DFT results

With PBEsol, we obtain for the (110) surface of RuO2 (Pa-3) (5.1 Å film) a density of states within about 0.2 eV of the Fermi level of 0.622 states/eV per atom.

With vdW-DF2, we obtain for a free-standing 2D crystal of 3R-MoS$_2$ (1 layer thick) a mean electron mass of 0.52 electron masses.

Calculations on a (100)-oriented tetragonal GaIn$_2$P$_3$ surface (I-4m2, tetragonal) (10.1 Å thick layer) with PBE+D3(BJ) yield an ionization potential of 5.15 eV.

With r2SCAN+rVV10, we obtain for a (100)-oriented theta-Al$_2$O$_3$ surface (17.4 Å thick layer) an electron affinity of 2.29 eV. In the lab, Al2O3 (amorphous) shows an electron affinity of 3 eV.

Calculations on CsAuBr3 perovskite (I4/mmm, no. 139) with PBE yield an energy of formation of -1.00 eV per atom.

With rev-vdW-DF2, we obtain for the neutral tellurium vacancy ($\mathrm{V_{Te}}$) (site 2 of 3) in trigonal ordered MoS$_{0.5}$Te$_{1.5}$ (P3m1, trigonal) (24-atom cell, chemical potentials of the pure elements) a defect formation energy of 2.48 eV.

With LDA, we obtain for a (001)-oriented Pt2Mo-type Ni$_2$V surface (Immm, orthorhombic) (7.5 Å thick layer) a density of states within about 0.2 eV of the Fermi level of 1.365 states/eV per atom.

Calculations on a (001)-oriented tetragonal Al$_2$Co surface (I4/mmm, tetragonal) (12.4 Å thick layer) with WC (remark: doubtful: it includes the strain energy of another functional's geometry) yield a surface energy of 1.77 J/m².

Calculations on the VGaC2(10-10) surface (P6_3mc, No. 186) (8.6 Å film) with optB88-vdW yield an ionization potential of 4.02 eV.

Calculations on a (010)-oriented monoclinic ordered In$_{0.25}$Ga$_{0.25}$Al$_{0.5}$Sb surface (Cm, monoclinic) (11.0 Å thick layer) with LAK yield an electron affinity of 3.96 eV.

With r²SCAN, we obtain for an iodine dopant on a selenium site ($\mathrm{I_{Se}}$) (next to 3 Hf) in trigonal ordered Hf$_{0.5}$Zr$_{0.5}$SeTe (P3m1, trigonal) (1 of 8 replaced) (remark: doubtful: it includes the strain energy of another functional's geometry) a substitution energy of 0.78 eV.

With HSE06, we obtain for a zirconium dopant on a hafnium site ($\mathrm{Zr_{Hf}}$) in t-HfO$_2$ (1 of 8 replaced) a theoretical widest gap near the Fermi level of 6.182 eV and a theoretical gap between filled and empty levels of 6.182 eV. Experimentally, HfO2 (phase not stated) has a band gap of 6.0 eV (gate dielectric).

With r²SCAN, we obtain for a sulfur dopant on an oxygen site ($\mathrm{S_{O}}$) (site 2 of 6) in monoclinic ordered Ga$_{1.5}$Al$_{0.5}$O$_3$ (Cm, monoclinic) (1 of 18 replaced) (remark: doubtful: it includes the strain energy of another functional's geometry) a substitution energy of 4.58 eV.

With PBEsol, we obtain for Cd substituting for Zn in Hf2CuZnSi4 (P-4m2) (1 in 4) a density of states within about 0.4 eV of the Fermi level of 0.175 states/eV per atom.

Calculations on a (11-20)-oriented rhombohedral BiNaSSe surface (R3m, rhombohedral) (4.1 Å thick layer) with HSE06@PBE yield an ionization potential of 5.48 eV.

Calculations on SnSiGe2O8 (C2) with PBEsol yield a mean electron mass of 0.53 electron masses.

With HSEsol, we obtain for monoclinic ordered W$_{0.75}$Mo$_{0.25}$SeTe$_{0.75}$S$_{0.25}$ (Pm, monoclinic) (remark: doubtful: it includes the strain energy of another functional's geometry) an energy of mixing from W3MoSe4Te4 and W3MoSe4S4 in the Pm structure of 16.07 meV/atom.

With LDA, we obtain for the neutral antimony vacancy ($\mathrm{V_{Sb}}$) (site 6 of 6) in monoclinic Al$_2$GaIn$_3$Sb$_6$ (Cm, monoclinic) (36-atom cell, chemical potentials of the pure elements) (remark: doubtful: it includes the strain energy of another functional's geometry) a defect formation energy of 3.24 eV.

Calculations on a (001)-oriented bronze-phase TiO$_2$ surface (6.3 Å thick layer) with PBEsol yield an ionization potential of 6.92 eV. In the lab, TiO2 (P42/mnm) shows an ionisation energy of 7.57 eV (single crystal, (001) face, UPS work function plus XPS valence-band edge).

With PBE, we obtain for a (010)-oriented orthorhombic Al$_4$TaTi surface (Amm2, orthorhombic) (3.9 Å thick layer) a work function of 3.86 eV.

Calculations on cubic NbTiBa$_2$O$_6$ (Fm-3m, cubic) with MACE-MPA-0 (machine-learned potential) yield a volume of 13.8 Å³ per atom.

With SevenNet-l3i5 (machine-learned potential), we obtain for Zr4CuHg (P4/mmm) an elastic constant C44 of 43.07 GPa.

Calculations on a free-standing 2D crystal of ordered Mg$_{0.5}$Cd$_{0.5}$Cl$_2$ with HSE06@PBE yield a theoretical band gap of 5.68 eV.

Calculations on a film, in (001) orientation, of Al$_2$Ti (thickness ≈ 12 Å) with LDA yield a density of states within about 0.2 eV of the Fermi level of 0.466 states/eV per atom.

Calculations on a (010)-oriented orthorhombic NiIrGeSi surface (Pmc2$_1$, orthorhombic) (17.8 Å thick layer) with PBEsol (remark: doubtful) yield a density of states within about 0.2 eV of the Fermi level of 0.315 states/eV per atom.

With HSE06, we obtain for a sheet of CdCl2-type CoCl2 (R-3m) (3 layers) (remark: doubtful: the differences between the cells may be largely numerical noise or rounding) an ionization potential of 7.94 eV.

Calculations on a (11-20)-oriented trigonal Al$_6$NiCoRu surface (P3m1, trigonal) (8.1 Å thick layer) with PBEsol yield a work function of 4.54 eV.

Calculations on orthorhombic NiIrSi$_2$ (Pmc2$_1$, orthorhombic) with PBE (remark: doubtful: the k-mesh, or the interpolation on it, may be too coarse) yield a density of states within about 0.2 eV of the Fermi level of 0.339 states/eV per atom.

Calculations on trigonal WHfC (P3m1, trigonal) with PBEsol yield a bulk modulus of 251 GPa.

With PBEsol, we obtain for orthorhombic MoV$_3$Ti$_4$N$_4$ (Pmm2, orthorhombic) a lattice constant a of 3.928 Å, a lattice constant b of 4.192 Å and a lattice constant c of 8.523 Å.

Calculations on tetragonal ordered Si$_{0.25}$Ge$_{0.75}$O$_2$ (P-4m2, tetragonal) with MACE-MPA-0 (machine-learned potential) (remark: doubtful: the cell and its end members may not have kept one structure) yield an energy of mixing from SiO2 and GeO2 in the Fd-3m structure of 3.892 meV/atom.

With LDA, we obtain for rhombohedral ordered Cs$_{0.5}$Rb$_{0.5}$O$_3$Cl (R3m, rhombohedral) a hole mass (harmonic mean over directions) of 4.153 m_e.